Simulation summary

compound  symmetry  method  remark  result  measured
NiSc  Pm-3m, #221  MS2  -  formation enthalpy -0.42 eV atom⁻¹  formation enthalpy -89.4 kJ/mol, or -0.4633 eV/atom (powder, direct synthesis calorimetry)
L12 In3Yb  -  AM05  -  formation enthalpy -0.42 eV atom⁻¹  -
Er3Al5O12 garnet  -  B3LYP  -  formation enthalpy -3.66 eV atom⁻¹  -
Cr2(SO4)3 (chromium(III) sulfate)  R-3, #148  RPBE  -  a-axis length 8.357 Å; cell length c 22.538 Å  a = 8.132, c = 21.943 Å (hexagonal)
elpasolite cesium silver bismuth chloride  -  DFT (PBE)  -  formation enthalpy -1.39 eV atom⁻¹  -
fluorite-type strontium fluoride  -  DFT-LDA  -  NAC-corrected ω_max at Γ 399 1/cm; zone-centre longitudinal optic mode frequency 399 1/cm  zone-centre LO phonon 391 cm⁻¹ (fluorite, single crystal, infrared)
α-titanium silicon carbide  -  DFT (PBE)  -  a-axis length 3.073 Å; cell length c 17.724 Å  a = 3.07, c = 17.67 Å
WNa3O4Cl  P4/nmm, #129  revPBE+D3  D3 may have made this false  a-axis length 7.523 Å; cell length c 5.328 Å  a = 7.518, c = 5.36 Å (293 K, diffraction)
RhCeAs  Pnma, #62  PBE0  -  formation enthalpy -1.36 eV atom⁻¹  -
tetragonal bismuth oxybromide  -  DFT (PBEsol)  without LO-TO splitting  ω_max(Γ) 461 1/cm  -
Ca3Cr2Si3O12  Ia-3d  PBE0  -  formation enthalpy -2.97 eV atom⁻¹  formation enthalpy -6034.6 kJ/mol, or -3.1272 eV/atom (uvarovite, 298 K)
Au2V  Cmcm, #63  HSE06, corrected for spin-orbit coupling  -  formation enthalpy -0.33 eV atom⁻¹  -
K2WO4 (potassium tungstate)  C2/m, #12  DFT (PBEsol)  -  cell volume per atom 18.1 A^3/atom  volume 18.36 Å³/atom (diffraction)
Ba8Sn4S15  Pca21  DFT-LDA  -  formation enthalpy -1.55 eV atom⁻¹  -
monoclinic cadmium metasilicate  -  revPBE  -  a-axis length 7.107 Å; b lattice parameter 7.439 Å; cell length c 15.560 Å; β 95.39 deg  a = 6.946, b = 7.256, c = 15.07 Å (on the paper's own axes)
2H-zinc sulfide  -  PBE+D3  -  bulk modulus B0 76 GPa  bulk modulus 76 GPa (single crystal)
Be2SiO4 (beryllium silicate)  R-3, #148  DFT-LDA  -  shear modulus (isotropic average) 99.2 GPa; Young's modulus (isotropic average) 254 GPa; isotropic transverse contraction ratio 0.282; elastic tensor component C11 332 GPa; elastic tensor component C12 146 GPa; elastic tensor component C13 97.7 GPa  shear modulus 98.9 GPa (phenacite, single crystal, 298 K, isotropic average), C11 341.9 GPa (phenacite, single crystal, 298 K), C12 148 GPa, C13 136 GPa (phenacite, single crystal, 298 K)
PbCsI2Br  Pnma, #62  RPBE  -  formation enthalpy -1.14 eV atom⁻¹  -
BaNiF4 (barium nickel fluoride)  Cmc2_1, #36  HSEsol  -  theoretical energy band gap 5.99 eV  -
ScSI  Pmmn, #59  DFT-LDA  -  a-axis length 3.810 Å; b lattice parameter 4.995 Å; cell length c 8.630 Å  -
rhombohedral bismuth  R-3m, #166  r2SCAN+D3, Reuss's bound, as under hydrostatic pressure  -  bulk modulus B0 30 GPa  bulk modulus 31.5 GPa (I)
Hg6Cs2S7  P4_2nm, #102  PBE0  -  theoretical lowest direct bandgap 2.05 eV  band gap 1.64 eV (direct)
thenardite (Na2SO4)  Fddd  DFT-LDA  -  static dielectric constant κ 5.3  static permittivity 7.9 (298 K)
beta-RuP4  P-1  SCAN  -  a-axis length 4.711 Å; b lattice parameter 7.148 Å; cell length c 7.521 Å; unit cell angle ∠(b, c) 111.16 deg; β 90.38 deg; unit-cell parameter γ 100.46 deg  a = 4.713 Å (diffraction, on the paper's own axes)
antifluorite lithium telluride  -  B3LYP  -  a-axis length 6.560 Å  a = 6.5 Å (fluorite, X-ray diffraction)
V2CAs MAX phase  -  PBE+U  -  spin magnetic moment μS on the vanadium atom 1.15 μ_B  -
alpha-molybdenum trioxide  -  BEEF-vdW  -  formation enthalpy -1.91 eV atom⁻¹  formation enthalpy -744.5 kJ/mol (powder, combustion calorimetry)
In4Te3 (tetraindium tritelluride)  Pnnm, #58  vdW-DF2  -  formation enthalpy -0.35 eV atom⁻¹  formation enthalpy -235.5 kJ/mol (powder, 298.15 K, bomb calorimetry of the reaction with Te to InTe)
Cu2CeSi2  I4/mmm, #139  DFT (PBE)  in its own antiferromagnetic order  total magnetic moment per atom 0.00 μ_B/atom  -
C14 zirconium dialuminide  -  HSEsol  -  cell volume per atom 17.3 A^3/atom  -
NbF5  C2/m  r2SCAN-L  -  theoretical energy band gap 5.01 eV  -
K2O2 (potassium peroxide)  Cmce, #64  PBE+D3  -  a-axis length 6.739 Å; b lattice parameter 6.958 Å; cell length c 6.445 Å  a = 6.736, b = 7.001, c = 6.479 Å (diffraction, on the paper's own axes)